DFT results

SrZrO2 (R3m), (11-20) surface, 5.5 Å film
functional: DFT-r2SCAN
mean nearest-neighbour (NN) spacing: 2.079 Å
distance between the top and bottom atomic planes of the slab: 4.021 Å
smallest interatomic separation: 1.906 Å

hexagonal sodium antimonide(0001) slab (P63/mmc), 14.2 Å film
functional: DFT (LDA)
ionization energy: 3.01 eV
lab value: Na3Sb (P63/mmc): ionisation energy 3.1 eV (film, effective photoemission threshold of photocathode)

Cu2SrGe2(100) slab (I4/mmm), 6.3 Å film
functional: DFT-PBEsol
surface energy γ: 1.15 J m-2

CsCl-type cobalt monosilicide
functional: vdW-DF
calculated bandgap energy: 0.00 eV

hafnium disulfide, neutral S-site vacancy in a sheet, 36-atom cell, S-rich
functional: DFT-PBEsol
remark: doubtful
ΔEf: 3.40 eV

Y2LaH6F3 (R-3m)
functional: DFT-r2SCAN
remark: doubtful
mh* (harmonic average over directions): 0.230 m_e

D023 zirconium trialuminide(100) slab (I4/mmm), 6.0 Å film
functional: DFT-r2SCAN
density of states within about 0.2 eV of the Fermi energy: 0.602 states/eV per atom

Al5Cu3Ni2 (Cm)
functional: PET-OMat-S (machine-learned potential)
remark: without LO-TO splitting
ω_max(Γ): 379 cm⁻¹

PdTe2 (Pa-3), neutral Pd-on-Te antisite, 24-atom cell, Te-rich
functional: PET-OMat-S (machine-learned potential)
ΔEf: 1.57 eV

AlInAsSb(11-20) slab (R3m), 7.8 Å film
functional: DFT-r2SCAN
work function: 3.95 eV

Be3BaO4 (P-62c), F-for-O substitution (5-fold site), 1 in 32
functional: DFT-r2SCAN
cell spin magnetic moment: 1 Bohr magnetons
maximum local spin moment: 0.030 Bohr magnetons

In2NP (R3m), (11-20) surface, 5.7 Å film
functional: DFT-PBEsol
calculated direct band gap: 0.720 eV

Hg6SeTe5 (Cm)
functional: DFT (LDA)
remark: doubtful: it includes the strain energy of another functional's geometry
ΔEf: -0.14 eV atom⁻¹

tantalum disulfide (R-3m), 2D form, 3 layers
functional: RPBE
work function: 4.98 eV
lab value: TaS2 (P63/mmc): work function 5.6 eV

CaHfIrZn (F-43m), neutral Zn-on-Hf antisite, 32-atom cell
functional: DFT-PBEsol
mean radial displacement of the defect's first coordination shell (positive outward): 0.087 Å
largest displacement magnitude among host-lattice atoms: 0.150 Å

In2ScN3(100) slab (Cmc21), 16.0 Å film
functional: DFT-PBE
ionization energy: 5.39 eV